| Compound | Space group | Case | Method | Remark | V/N [Å3/atom] | expt. |
|---|---|---|---|---|---|---|
| Ca3PbGa4O10 | P1, no. 1 | - | DFT (PBEsol) | - | 12 | - |
| NbRuIr2 | P4/mmm | - | SCAN | - | 14 | - |
| DyMn2O6 | P-31m | - | hybrid DFT (HSE06) | not the ground state; doubtful: the cell isn't fully relaxed | 11 | - |
| Hf2TiSe3S3 | P1, no. 1 | at a pressure of 6 GPa | PET-OMAD-S+D3(BJ) (machine-learned potential) | - | 18 | - |
| Al2NP | P3m1, no. 156 | biaxially strained by +1.6% in the (11-20) plane | GAM | - | 15 | - |
| BeHf | Cmcm, no. 63 | - | DFT (PBEsol) | - | 15 | - |
| W3Si4 | I4/mmm, no. 139 | - | PET-OMat-S (machine-learned potential) | - | 14 | - |
| Sn3BiSbSe6 | P312 | - | r2SCAN+rVV10 | - | 29 | - |
| Ag3AuTeSe | R3, no. 146 | biaxially strained by -1.6% in the (0001) plane | DFT (PBEsol) | - | 22 | - |
| rock-salt TaC | - | - | DFT (PBEsol) | - | 11 | volume = 11.04 Å³/atom (diffraction) |
| Zr2ZnN | C2/m, no. 12 | - | hybrid DFT (HSE06) | - | 16 | - |
| Rb2PbZnF6 | Fm-3m, no. 225 | at a pressure of 7.5 GPa | DFT (PBEsol) | - | 16 | - |
| ZnIn2GeN4 | I-42m, no. 121 | - | SOGGA | - | 13 | - |
| NaY2AgSe4 | P2/m, no. 10 | at a pressure of 3 GPa | PET-OMAD-S+D3(BJ) (machine-learned potential) | - | 22 | - |
| CsBaCl3 | P4/mbm, no. 127 | - | hybrid DFT (HSE06) | - | 41 | - |
| V2W | C2/m, no. 12 | - | DFT (r2SCAN) | - | 14 | - |
| Ba2ZrSnO6 | Fm-3m, no. 225 | at a pressure of 3 GPa | rigid-ion Morse (force field) | - | 14 | - |
| MoTaV2Ge2 | P4mm, no. 99 | - | LAK | - | 15 | - |
| CaPdO3 | R-3, no. 148 | - | PET-OMat-S (machine-learned potential) | - | 13 | - |
| IrGe | Pnma, no. 62 | - | PET-OMat-S (machine-learned potential) | - | 16 | volume = 15.37 Å³/atom (diffraction) |
| PtTe2 | Fd-3m | - | DFT-LDA | - | 27 | PtTe2 (P-3m1): volume = 24.43 Å³/atom (diffraction) |
| SnSi7 | Cm, no. 8 | biaxially strained by -1.6% in the (001) plane | DFT (r2SCAN) | - | 21 | - |
| YRhPtAu | Pmmm, no. 47 | - | r2SCAN+SOC | - | 17 | - |
| ZrO2 | R-3m, no. 166 | - | r2SCAN+D3(BJ) | - | 14 | ZrO2 (P21/c): volume = 11.74 Å³/atom (diffraction) |